Measurements on AgAlSe2 (I-42d) find a volume of 23.83 Å³/atom (diffraction). Calculations on AgAlSe2 (silver aluminum selenide) [Pmn2_1, #31] with r²SCAN yield a volume of 24.9 Å³ per atom.
With PET-OMat-S (machine-learned potential), we obtain for double perovskite Sr2AlTaO6 [Fm-3m] (+2.4% uniaxial strain along [001], other dimensions held) (remark: without LO-TO splitting) a highest zone-center phonon of 811 cm⁻¹.